Simulation summary

compound & space group & system & theory & remark & result & experiment \\
\hline
GaAlAs2 & P3m1 & at 2 GPa & PBE+D3(BJ) & - & atomic volume 22 Å³/atom & - \\
HfSSe & - & two-dimensional structure & r²SCAN & - & calculated bandgap 1.0 eV & - \\
rock-salt gallium(III) nitride & - & - & PET-OMAD-S (machine-learned potential) & - & atomic volume 9 Å³/atom & GaN (P63mc): volume = 11.52 Å³/atom (diffraction) \\
tetragonal TaInSn₂O₆ & P4/mmm & - & r2SCAN+rVV10 & - & atomic volume 14 Å³/atom & - \\
BiGe2SbS5 & - & sheet & PW91 & doubtful & VBM depth below vacuum 5.5 eV & - \\
Ti2NbW3Al10 & P4mm & - & DFT-LDA & - & cell parameter a 3.820 Å; lattice constant c 16.39 Å; density 7.012 g/cm^3; average distance from each atom to its closest neighbor 2.702 Å; shortest center-to-vertex distance in the Ti coordination polyhedron 2.701 Å; longest Ti–X distance (X = first-shell neighbor) 2.788 Å & - \\
2H-silicon carbide & - & uniaxially strained by -1.5% along [0001] & Tersoff (force field) & without LO-TO splitting & highest-frequency Γ mode without LO–TO splitting 1022 1/cm & unstrained SiC (3-layer polytype, F-43m): highest zone-centre phonon = 795 cm⁻¹ (Raman) \\
cubic Lu₂Sc₆CN & Fm-3m & - & GGA-PBE & - & calculated bandgap 0.0 eV & - \\
orthorhombic titanium orthosilicate & Pmc2₁ & - & PBE0 & - & calculated direct gap E_g,dir 5.995 eV & - \\
trigonal Co₇Ge₂Si₂ & P3m1 & - & AM05 & - & near-Fermi-level density of states (DOS, window half-width ≈ 0.4 eV) 1.065 states/eV per atom; electron spin polarization in an energy window around E_F -15.11 %; maximum site-projected spin moment 0.637 μ_B & - \\
W4S3Se4Te & Cm & +0.8% uniaxial strain along [010] & GFN1-xTB (tight binding) & doubtful: it relaxed to a cell whose proportions differ from the given one's by over 8% & directionally averaged hole effective mass (harmonic mean) 0.729 m_0; energy difference ΔE with respect to the unstrained lattice 0.679 meV atom⁻¹; applied uniaxial stress (σ > 0 for tension) 1.476 GPa & - \\
cubic MoTi & Pm-3m & - & revPBE & - & near-Fermi-level density of states (DOS, window half-width ≈ 0.2 eV) 1.765 states/eV per atom; avg. Fermi velocity v_F 4.104 10⁵ m/s & - \\
cubic TiZn & Pm-3m & lattice fixed to that of ZnLi & PET-MAD-S 1.6 (machine-learned potential) & - & B_0 139 GPa & - \\
orthorhombic ZnMnW & Ama2 & - & PET-OMat-S (machine-learned potential) & - & lowest zone-center optical phonon frequency (negative if imaginary) 56.19 1/cm & - \\
triclinic NiTe₂V₂O₁₀ & P-1 & - & PBE+U & - & magnetic moment per atom 0.1 μB per atom & - \\
rhombohedral Zr₂Hf₂C₃N & R-3m & (0001) plane strained biaxially by +2.4% & GGA-PBEsol & - & atomic volume 13 Å³/atom & - \\
cubic TaGe & F-43m & - & GGA-PBE & - & near-Fermi-level density of states (DOS, window half-width ≈ 0.2 eV) 0.855 states/eV per atom; avg. Fermi velocity v_F 3.669 10⁵ m/s & - \\
orthorhombic MoReO₆ & Cmmm & - & r²SCAN & - & atomic volume 15 Å³/atom & - \\
cubic Co₇Ti₄Ge₆ & Im-3m & lattice fixed to that of Zr₄Co₇Ge₆ & DFT-LDA & - & near-Fermi-level density of states (DOS, window half-width ≈ 0.4 eV) 0.807 states/eV per atom & - \\
monoclinic PtHfSe₂Te₂ & Pm & - & PBE+D3(BJ) & - & ΔE_f -0.6 eV atom⁻¹ & - \\
rhombohedral nickel monoxide & R-3m & - & GGA-PBE & - & atomic volume 9 Å³/atom & NiO (Fm-3m): volume = 9.08 Å³/atom (diffraction) \\
trigonal HgCd₃S₄ & P3m1 & uniaxially strained by +2% along [11-20] & revPBE+D3(BJ) & - & calculated bandgap 0.7 eV & - \\
Nb3WO8 & Cmmm & +1.5% biaxial strain in the (100) plane & r²SCAN & - & near-Fermi-level density of states (DOS, window half-width ≈ 0.4 eV) 0.416 states/eV per atom; mean biaxial stress (tension positive) 8.453 GPa & - \\
monoclinic Ta₂ScLuO₈ & P2 & (001) plane strained biaxially by -1.6% & GGA-PBE & - & energy difference ΔE with respect to the unstrained lattice 5.983 meV atom⁻¹; mean biaxial stress (tension positive) -4.679 GPa & - \\